Benchmark for CsLiSO4 (Pnma)

Volume: experiment: 16.19 Å³/atom (diffraction); 16.25 Å³/atom (diffraction) | calculated: HSE 16.59 Å³/atom; HSEsol 15.85 Å³/atom; r2SCAN+D4 15.89 Å³/atom; GGA-PBE 17.14 Å³/atom; SCAN 15.93 Å³/atom; revPBE 18.29 Å³/atom; MS2 16.22 Å³/atom; r²SCAN 16.14 Å³/atom; DFT-LDA 14.92 Å³/atom; B3LYP 17.06 Å³/atom; PBE0 16.56 Å³/atom; GGA-PBEsol 16.13 Å³/atom; vdW-DF2 16.91 Å³/atom; r2SCANh 16.04 Å³/atom